DFT results

- Cu2SnS3 [Cmc21]: DFT-PBEsol formation energy per atom -0.4 eV/atom; vs lab value: Cu2SnS3 (Cc): formation enthalpy -263.8 kJ/mol, or -0.4557 eV/atom (powder, measured enthalpy of 2CuS + SnS reaction)
- SrMoF₆ (110) surface [I4/m], 13.0 Å thick film: DFT-PBEsol mean nearest-neighbour distance 1.995 angstrom, film thickness measured between the outermost atomic centers 12.55 angstrom, separation of the closest pair of atoms 1.858 angstrom